Calculations on manganese phosphorus triselenide [No. 12] with LDA+U yield a net magnetization of 0.00 Bohr magnetons per atom.
With DFT-r2SCAN, we obtain for NaCrOF3 [P21] a maximum local spin moment of 2.290 μ_B.
With DFT-PBE, we obtain for an atomically thin sheet of RuOCl2 (-1% biaxial strain in its plane) an average DOS within approximately ±0.2 eV of the Fermi level of 0.241 states/eV per atom, an elastic strain energy of 3.674 meV/atom and a mean normal membrane stress (tension positive) of -1.700 N/m.
With Stillinger-Weber (force field), we obtain for Hg2SeS [P-4m2] (-3.6% biaxial strain in the (100) plane) a lowest Γ-point phonon frequency excluding acoustic modes (imaginary reported as negative) of 66.17 cm^-1.
With SevenNet-l3i5 (machine-learned potential), we obtain for SnCaHf2O6 [No. 38] a ΔHf of -2.90 eV/atom.
With r2SCAN+rVV10, we obtain for BiFeO3 [R3c] (at 5 GPa) a Hill shear modulus of 54.39 GPa, a VRH Young's modulus of 146.1 GPa, a maximum local spin moment of 3.717 μ_B, a ν (Hill average) of 0.343 and a polycrystalline longitudinal elastic wave velocity vl of 5.084 km s⁻¹. When BiFeO3 (R3c) at ambient pressure is measured, the ordered moment is 3.8 μB (for Fe, approximate).
With PET-MAD-S 1.6 (machine-learned potential), we obtain for rutile tungsten dioxide [No. 136] a volume of 11.0 Å³/atom. When WO2 (P21/c) is measured, the volume is 11.09 Å³/atom (diffraction).
With DFT-PBEsol, we obtain for titanium dioxide-II (+1.6% uniaxial strain along [001], other dimensions held) a lowest Γ-point phonon frequency excluding acoustic modes (imaginary reported as negative) of 135.5 cm^-1, a ⟨ε∞⟩ of 7.586 and a direction-averaged n(0) of 2.754. Measurements on unstrained TiO2 (anatase, I41/amd) find a refractive index of 2.52 (powder, pigment). Measurements on unstrained TiO2 (rutile, P42/mnm) find an electronic permittivity of 7.3 (square of refractive index).